Formula	Symmetry	Method	Remark	Result	experimental value
KCuCoSe2	I-4m2	r²SCAN	-	net magnetization 0.00 Bohr magnetons per atom	-
GdScSb	P4/nmm	PBE	-	volume 26.4 Å³/atom	-
Rb2NiCl6	P-3m1	r²SCAN+rVV10	-	volume 25.3 Å³/atom	-
ThFe2Co3	P6/mmm	r²SCAN	-	net magnetization 1.54 Bohr magnetons per atom	-
orthorhombic Fe4O5	No. 63	r²SCAN+U	-	volume 10.1 Å³/atom	volume = 9.94 Å³/atom (diffraction)
rhombohedral MnPF6	No. 148	r²SCAN+U	-	net magnetization 0.00 Bohr magnetons per atom	-
B2P6S12	P-1	r²SCAN+D4	-	net magnetization 0.00 Bohr magnetons per atom	-
cubic ErRh2Cd	No. 225	PBE	-	ρ 11.22 g/cc; E_compound − E_competing phases -5 meV per atom; DOS at the Fermi level 0.58 per eV per atom	-
tetragonal Ti2HgH2	No. 139	rev-vdW-DF2	-	net magnetization 0.00 Bohr magnetons per atom	-
rhombohedral lead hafnate (PbHfO3)	No. 161	HSE06	-	calculated E_g 4.02 eV	PbHfO3 (perovskite, Pbam): band gap = 3.4 eV (optical measurement)
K2CoSiO4	I-4	r²SCAN	the magnetic order is undecided	maximum local magnetic moment 2.43 μB; J_s 0.00 T; lowest energy among non-FM spin configurations, referenced to FM 0.0 meV per magnetic atom	-
tetragonal AlRuReO6	No. 102	PET-OMAD	-	temperature derivative of pressure at constant volume and 300 K from a machine-learned interatomic potential 3.56 MPa/K	-
fluorite CdF2	Fm-3m	HSE06	-	ΔE_f -2.32 eV per atom	formation enthalpy = -700.4 kJ/mol, or -2.42 eV/atom (C1 (fluorite), 298.15 K)
tetragonal Pd6CuPb	No. 123	r²SCAN	-	net magnetization 0.00 Bohr magnetons per atom	-
trigonal molybdenum ditelluride (MoTe2)	No. 157	r²SCAN+D4	-	ΔE_f -0.17 eV per atom	MoTe2 (P21/m): formation enthalpy = -84 kJ/mol (powder, 298.15 K, quoted from O'Hare and Hope)
Co(NH3)(NH2)Cl	P1	r²SCAN+rVV10	-	calculated E_g 2.16 eV	-